Within r2SCAN+rVV10, CuBe2GaTe4 (I-42m) is found to have a magnetization M of 0.00 μ_B/atom.
Within r2SCAN, Li2RhB (P6_3/mmc) is found to have a magnetization M of 0.00 μ_B/atom.
Within PBE, Nb2B5 (C2/m) is found to have a magnetization M of 0.00 μ_B/atom.
Within r2SCAN+rVV10, TiTcI2Cl6 (Cmmm) is found to have a magnetization M of 0.00 μ_B/atom.
Within PBE, CrIr3 (Pm-3m) is found to have a magnetization M of 0.30 μ_B/atom.
CaVN2 (P2_1/m) was studied in r2SCAN, where its magnetization M equals 0.00 μ_B/atom.
Within r2SCAN, dinickel silicide (Ni2Si) (Pnma) is found to have a magnetization M of 0.00 μ_B/atom.
Within r2SCAN, Li3Pd2Tl (P-62m) is found to have a magnetization M of 0.00 μ_B/atom.
TlFe2Se2 (C2/m) was studied in r2SCAN+rVV10, where its magnetization M equals 0.00 μ_B/atom.
Within r2SCAN, Cs4MnPF3 (P4/nmm) is found to have a magnetization M of 0.00 μ_B/atom.
Within r2SCAN, Ag2AuIn6 (I4/mmm) is found to have a magnetization M of 0.00 μ_B/atom.
Within r2SCAN+rVV10, EuCdSn (P-62m) (remark: the magnetic order is undecided) is found to have a magnetization M of 2.33 μ_B/atom.
La2MnVO6 (R-3) was studied in r2SCAN+U, where its magnetization M equals 0.60 μ_B/atom.
Within r2SCAN, Nd4ZnGa3 (Im-3m) (remark: 4f moments left out) is found to have a magnetization M of 0.00 μ_B/atom.
potassium iron(II) fluoride (KFeF3) (C2/m) was studied in r2SCAN, where its magnetization M equals 0.40 μ_B/atom.
titanium disilicide (TiSi2) (P6_422) was studied in PBE, where its magnetization M equals 0.00 μ_B/atom.
Within HSEsol, sulvanite Cu3NbS4 (P-43m) is found to have a magnetization M of 0.00 μ_B/atom.
Within r2SCAN, PdSbO4 (I4_1md) is found to have a magnetization M of 0.17 μ_B/atom.
RbAgBr3Cl (C2) was studied in r2SCAN+rVV10, where its magnetization M equals 0.00 μ_B/atom.
Within PBE, Ca3CdPb2 (Cmmm) is found to have a magnetization M of 0.00 μ_B/atom.
HfTeSe (P3m1) was studied in r2SCAN+rVV10, where its magnetization M equals 0.00 μ_B/atom.
CuFeGeO4 (Imma) was studied in r2SCAN+rVV10 (remark: the magnetic order is undecided), where its magnetization M equals 0.71 μ_B/atom.
SrCdIn (P6_3/mmc) was studied in r2SCAN, where its magnetization M equals 0.00 μ_B/atom.
Within r2SCAN+U, K2Ti3F10 (I4/mmm) is found to have a magnetization M of 0.00 μ_B/atom.
Within r2SCAN, LiVAlH6 (P-31c) is found to have a magnetization M of 0.00 μ_B/atom.
sodium orthothioborate (Na3BS3) (R32) was studied in PBE, where its magnetization M equals 0.00 μ_B/atom.
Rb2TiVBr6 (P-3m1) was studied in r2SCAN+U+rVV10, where its magnetization M equals 0.00 μ_B/atom.
Experiment gives Ba2NiReO6 (Fm-3m) a saturation moment per atom of 0.1 μB. Within r2SCAN+U, Ba2NiReO6 (Fm-3m) is found to have a magnetization M of 0.30 μ_B/atom.
KCu2Sb2 (I4/mmm) was studied in r2SCAN+rVV10, where its magnetization M equals 0.00 μ_B/atom.
SrGaO(BO3) (P-6) was studied in r2SCAN, where its magnetization M equals 0.00 μ_B/atom.
Within r2SCAN, NaPN2 (Pna2_1) is found to have a magnetization M of 0.00 μ_B/atom.
Hf2Os3Si (P6_3/mmc) was studied in r2SCAN, where its magnetization M equals 0.00 μ_B/atom.